DFT results

formula & space group & system & theory & remark & result & experiment \\
\hline
lanthanum iron oxide & No. 74 & - & PBEsol+SOC & - & largest local magnetic moment (spin contribution) 2.558 Bohr magnetons; magnitude of the largest atomic orbital magnetic moment 0.059 Bohr magnetons & LaFeO3 (orthorhombic perovskite, Pnma): ordered moment 4.6 μB (for Fe) \\
Ba2Pd2SiGe5 & No. 38 & shear strain of +1.2% between the [010] and [100] directions & SevenNet-0 (machine-learned potential) & - & E_strain 0.124 meV per atom; shear stress component 0.147 GPa & - \\
CuBiO2 & No. 12 & - & HSE06 & - & E_form -0.84 eV per atom & - \\
Cd2Zn3O5 & Imm2 & - & PBEsol & - & E_form -1.27 eV per atom & - \\
CaMg7 & No. 187 & - & PBEsol & - & mass per unit volume 1.779 g/cc; mean distance to the closest neighbouring atom 3.215 Å; a-axis length 6.590 Å; lattice parameter c 5.216 Å; average distance from Mg to its 12 nearest neighbors 3.260 Å; average distance from Ca to its 12 nearest neighbors 3.278 Å & - \\
BaPt4Au & No. 187 & - & PET-OMat-S (machine-learned potential) & - & E_form -0.50 eV per atom & - \\
In2NP & P3m1 & at 1 GPa & PET-OMAD-S (machine-learned potential) & - & atomic volume 19.9 Å3/atom & - \\
VNi2 & No. 63 & - & r²SCAN & - & mean density of states in a window of roughly ±0.4 eV centred on EF 0.786 states/eV per atom; spin polarization near the Fermi level 4.78 %; highest phonon frequency at q = 0 for the cell used in the calculation 286.9 cm^-1; largest local magnetic moment (spin contribution) 0.510 Bohr magnetons & - \\
LiLuS2 & No. 141 & - & DD-r²SCANH & - & computed energy band gap 3.47 eV & - \\
GaBAs2 & No. 160 & biaxial ε∥ = -0.5%, (10-10) plane & r²SCAN & - & E_strain 0.639 meV per atom; avg. in-plane stress (+ = tension) -1.141 GPa & - \\
Mn2GaGe & No. 225 & - & revTPSS & - & net magnetization 0.67 μB per atom & - \\
Sr2SSe & No. 160 & - & r²SCAN-L & - & energy relative to the P4/mmm phase 84.25 meV per atom & - \\
dititanium nitride & No. 166 & - & PET-OMAD-S (machine-learned potential) & - & atomic volume 12.1 Å3/atom & Ti2N (I41/amd): volume 12.58 Å³/atom (diffraction) \\
HgZn7S6Te2 & P3m1 & - & PBEsol & without LO-TO splitting & maximum zone-center phonon frequency (no LO-TO splitting) 333 cm^-1 & - \\
LiYCu4 & No. 216 & - & rSCAN & - & mean density of states in a window of roughly ±0.2 eV centred on EF 0.614 states/eV per atom & - \\
NiPd3Zn4As4 & No. 215 & - & PBEsol & - & E_form -0.29 eV per atom & - \\
argutite (germanium oxide) & - & - & PBEsol & - & E_form -1.79 eV per atom & formation enthalpy -580.1 kJ/mol (298.15 K) \\
TaTiN2 & No. 157 & - & r²SCAN & - & atomic volume 10.9 Å3/atom & - \\
In2Ga2AlP5 & R3m & - & PET-MAD-S 1.6 (machine-learned potential) & without LO-TO splitting & maximum zone-center phonon frequency (no LO-TO splitting) 447 cm^-1 & - \\
Pt6InGe & No. 121 & - & PBEsol & doubtful & 300 K lattice-scattering resistivity in the basal plane 46.43 uOhm cm; phonon contribution to the c-axis resistivity at 300 K 52.35 uOhm cm; λe-ph 0.409; electron mean free path λ (300 K) 4.525 nm & - \\
GaAl2P3 & No. 119 & +2% biaxial strain parallel to (001), zero out-of-plane strain & r²SCAN & - & E_strain 9.783 meV per atom; avg. in-plane stress (+ = tension) 3.765 GPa & - \\
Zn3Ag & No. 187 & - & HISS & - & computed energy band gap 0.00 eV & Ag0.25Zn0.75 (alloy, P63/mmc): band gap 0 eV (a metal, no gap) \\
CsCo2P2 & No. 139 & -1.6% uniaxial deformation along [001] & r²SCAN & without LO-TO splitting & maximum zone-center phonon frequency (no LO-TO splitting) 391 cm^-1 & - \\
Y2GeC & R-3m & - & rMS-RPBEl & doubtful: it includes the strain energy of another functional's geometry & E_form -0.54 eV per atom & - \\